{"compound": "Co2Sn2Si", "space_group": "P-3m1, trigonal", "method": "MS2", "heat of formation [eV/atom]": -0.1}
{"compound": "CsRbCaCl4", "space_group": "I4mm, tetragonal", "system": "(001) biaxial strain, ε = -1.2%", "method": "AM05", "cell volume per atom [Å³ per atom]": 34}
{"compound": "PbInN", "space_group": "P4/nmm, tetragonal", "method": "DFT-PBEsol", "lowest zone-centre optic mode frequency (negative when imaginary) [cm⁻¹]": -187.6}
{"compound": "Nb3HfCN3", "space_group": "I4mm", "method": "DFT-HSE06", "cell volume per atom [Å³ per atom]": 11}
{"compound": "body-centered tetragonal In", "system": "(100) biaxial strain, ε = +3%", "method": "DFT-r2SCAN", "average DOS within approximately ±0.2 eV of the Fermi level [states/eV per atom]": 0.419, "mean Fermi speed [10⁵ m/s]": 15.97, "Drude plasma energy ħω_p averaged over directions [eV]": 10.39, "ρ0λ averaged over transport directions [10⁻¹⁶ Ω m²]": 7.449, "average in-plane stress (tensile positive) [GPa]": 1.838, "experiment": "unstrained In (I4/mmm): plasma energy = 10.9 eV (unrestricted Drude plus two-Lorentz fit)"}
{"compound": "Sr6ZrO8", "space_group": "Fm-3m", "method": "HSE06+BSE", "lowest direct exciton binding energy [eV]": 0.769, "lowest bright exciton energy [eV]": 4.589, "index of refraction at 589 nm (excitons included)": 1.924}
{"compound": "Cd4MgS5", "space_group": "I-4m2", "method": "DFT-r2SCAN", "static k value": 8}
{"compound": "Cu2NiO2", "space_group": "R-3m, rhombohedral", "method": "DFT-PBEsol", "average DOS within approximately ±0.2 eV of the Fermi level [states/eV per atom]": 0.458, "spin polarization around the Fermi energy [%]": 60.83, "max. atomic spin moment ms [μB]": 0.855}
{"compound": "MgCd3S2Se2", "space_group": "R3m", "method": "CAM-B3LYP+SOC", "cell volume per atom [Å³ per atom]": 27}
{"compound": "MgSiO3", "space_group": "R32, rhombohedral", "system": "P = 8 GPa", "method": "DFT-HSE06", "calculated Eg (direct) [eV]": 7.811, "experiment": "MgSiO3 (enstatite, Pbca) at ambient pressure: band gap = 8.8 eV (300 K, normal-incidence specular reflectance)"}
{"compound": "Cu4TiTe2S2", "space_group": "Fmm2, orthorhombic", "method": "DFT-HSE06", "calculated VBM–CBM gap [eV]": 1.5}
{"compound": "Be4Si3CN8", "space_group": "C2, monoclinic", "method": "DFT-HSE06", "calculated Eg (direct) [eV]": 4.906}
{"compound": "RbLiZnF6", "space_group": "P312, trigonal", "system": "lattice parameters set to RbLiHgF6 values", "method": "vdW-DF-C09", "remark": "without LO-TO splitting", "ω_max(Γ) [cm⁻¹]": 400}
{"compound": "Pt2AuIn", "space_group": "P4/mmm, tetragonal", "method": "RPA@r2SCAN", "heat of formation [eV/atom]": -0.4}
{"compound": "CsRbAlGaS4", "space_group": "C2, monoclinic", "method": "DFT-r2SCAN", "cell volume per atom [Å³ per atom]": 30}
{"compound": "TiCrRu6", "space_group": "P4/mmm", "method": "PET-OMat-S (machine-learned potential)", "cell volume per atom [Å³ per atom]": 14}